{"formula": "CoNiTe2O2", "sg": "P4mm", "case": "+1.2% biaxial strain in the (001) plane", "xc": "PBEsol+SOC", "magnetic moment [μB per atom]": 0.1}
{"formula": "CrIn₂SbO₈", "sg": "Cmmm, orthorhombic", "xc": "HSE06", "magnetic moment [μB per atom]": 0.1}
{"formula": "Co2Fe", "sg": "C2/c", "case": "+2.4% uniaxial strain along [010], other dimensions held", "xc": "r2SCAN", "magnetic moment [μB per atom]": 2.1}
{"formula": "iron distannide (FeSn₂)", "sg": "Fmmm, orthorhombic", "xc": "PBEsol", "magnetic moment [μB per atom]": 0.0}
{"formula": "NiAu", "sg": "P4/nmm, tetragonal", "xc": "WC", "magnetic moment [μB per atom]": 0.2}
{"formula": "TiCo2Pt", "sg": "P4/mmm", "case": "-1.5% biaxial strain in the (001) plane", "xc": "WC", "magnetic moment [μB per atom]": 0.4}
{"formula": "TiIrCo₄", "sg": "F4̄3m, cubic", "xc": "rev-vdW-DF2", "magnetic moment [μB per atom]": 1.0}
{"formula": "RuAlCl₆", "sg": "R3̄m, rhombohedral", "case": "+2% uniaxial strain along [0001]", "xc": "optPBE-vdW", "remark": "not the ground state", "magnetic moment [μB per atom]": 0.0}
{"formula": "LiFeBr₄", "sg": "Cmmm, orthorhombic", "xc": "rSCAN", "magnetic moment [μB per atom]": 0.0}
{"formula": "Au2RuBr6", "sg": "R-3", "xc": "r2SCAN", "magnetic moment [μB per atom]": 0.2}
{"formula": "beta-manganese monoboride", "case": "-1% biaxial strain in the (100) plane", "xc": "TM", "magnetic moment [μB per atom]": 1.0, "experimental value": "unstrained MnB (Pnma): saturation moment per atom 0.9182 μB (powder, magnetometry)"}
{"formula": "ZrVNi₂Ge₄", "sg": "P4mm, tetragonal", "xc": "r2SCAN", "magnetic moment [μB per atom]": 0.2}
{"formula": "PbMn₂O₆", "sg": "P3̄1m, trigonal", "xc": "HSE06", "remark": "not the ground state", "magnetic moment [μB per atom]": 0.7}
{"formula": "hexagonal Mn₃Ge", "sg": "P6₃/mmc, hexagonal", "case": "-1.5% uniaxial strain along [0001]", "xc": "HSE06", "magnetic moment [μB per atom]": 3.2, "experimental value": "unstrained Mn3Ge (D0_22, I4/mmm): saturation moment per atom 0.23 μB (298 K, composition Mn3.4Ge)"}
{"formula": "Co₂CuAl", "sg": "I4/mmm, tetragonal", "xc": "HISS", "remark": "doubtful: the cell isn't fully relaxed", "magnetic moment [μB per atom]": 1.0}
{"formula": "Cs₂VI₃F", "sg": "Immm, orthorhombic", "xc": "HISS", "magnetic moment [μB per atom]": 0.4}
{"formula": "triiron aluminide (Fe₃Al)", "sg": "Fm3̄m, cubic", "xc": "TM", "magnetic moment [μB per atom]": 1.5, "experimental value": "saturation moment per atom 1.3 μB"}
{"formula": "Fe6TlGe", "sg": "P4/mmm", "xc": "r2SCAN", "magnetic moment [μB per atom]": 1.9}
{"formula": "Ba₂NiSeO₆", "sg": "Fm3̄m, cubic", "xc": "r2SCAN", "remark": "not the ground state", "magnetic moment [μB per atom]": 0.2}
{"formula": "Ag2CoSnS4", "sg": "I-42m", "case": "+0.8% biaxial strain in the (100) plane", "xc": "HISS", "magnetic moment [μB per atom]": 0.0}
{"formula": "potassium hexafluororuthenate(V) (KRuF₆)", "sg": "P312, trigonal", "xc": "HSE06", "magnetic moment [μB per atom]": 0.4}
{"formula": "YMn₂Ga₂C", "sg": "P4/mmm, tetragonal", "case": "-2% uniaxial strain along [100]", "xc": "HISS", "magnetic moment [μB per atom]": 1.0}
{"formula": "VCo₂", "sg": "Immm, orthorhombic", "xc": "WC", "magnetic moment [μB per atom]": 0.5}
{"formula": "CoSi2", "sg": "P4/mmm", "xc": "r2SCAN", "magnetic moment [μB per atom]": 0.2}